First-principles data

## Ag2LiAsTe2Se2 (No. 5)
DFT (PBEsol) results
atomic volume: 27 A^3/atom

## Hf4CN3 (P4/mmm)
DFT (PBEsol) results
elastic constant C33: 609.7 GPa
elastic constant C44: 145.3 GPa
Poisson's ratio (Voigt–Reuss–Hill average): 0.230
aggregate compressional wave velocity V_P: 6.133 km s⁻¹
transverse wave speed c_T in a polycrystalline solid: 3.631 km s⁻¹
θ_D from the mean sound velocity: 528.7 K

## ordered Ba0.25Sr1.75Au (No. 156)
r2SCAN meta-GGA results
formation energy per atom: -0.6 eV per atom

## BaZn2Al (No. 166)
DFT-LDA results
remark: without LO-TO splitting
ω_max(Γ): 327 cm^-1

## WSnS2Se2 (P-6m2)
rVV10 results
remark: without LO-TO splitting
ω_max(Γ): 390 cm^-1

## GaAl2N3 (No. 156), under biaxial strain of -1% in the (0001) plane
HSE06 hybrid DFT results
calculated bandgap: 4.2 eV
expt.: GaAl2N3 (alloy, P63mc): band gap 4.87 eV (film, optical transmittance and reflectance)

## Ti2RhNi (No. 123), with the lattice vectors of Sc2RhNi
HSE06 hybrid DFT results
calculated bandgap: 0.0 eV

## LiNO2 (No. 44)
HSE06 hybrid DFT results
formation energy per atom: -0.9 eV per atom
expt.: LiNO2 (phase not stated): formation enthalpy -372.4 kJ/mol (298 K)